KFeSe2 (C2/c): theory against experiment

Néel temperature. Calculations give 354 K with r²SCAN. In the lab it is 310 K.